Calculated properties

tetragonal copper(I) tetraiodomercurate(II), (101) surface plane, film thickness 16.7 Å
functional: PBEsol
calculated min. direct gap: 1.107 eV
experiment: Cu2HgI4 (I-42m): band gap = 1.96 eV (film, optical measurement)

Mg2CdZnO4 (space group R-3m)
functional: PBE+D3(BJ)
remark: doubtful: it includes the strain energy of another functional's geometry
E_form: -1.93 eV/atom

zinc-blende ZnSe (110) surface, film thickness 10.0 Å
functional: PBEsol
E_vac − E_VBM: 5.64 eV
experiment: ionisation energy = 6.82 eV ((110) face, photothreshold)

Fe5Ni (space group R-3m)
functional: MEAM (force field)
B0: 138 GPa

monoclinic WMo3S8 (space group No. 8), freestanding sheet, 1 monolayer
functional: LDA
conduction band minimum below the vacuum level: 4.46 eV

shcherbinaite (vanadium pentoxide), neutral missing oxygen atom (3-fold site), supercell of 28 atoms
functional: PBE+D3(BJ)
average displacement of first-nearest-neighbor atoms away from the defect site: -0.060 Å
largest displacement of a host atom: 2.682 Å

ZnGaPS (space group R3m), (11-20) surface, 3.8 Å film
functional: HSE06@PBE
calculated band-gap energy: 3.44 eV

GaAl (space group C2/m), (100) surface, 14.2 Å film
functional: r2SCAN
vacuum work function: 4.16 eV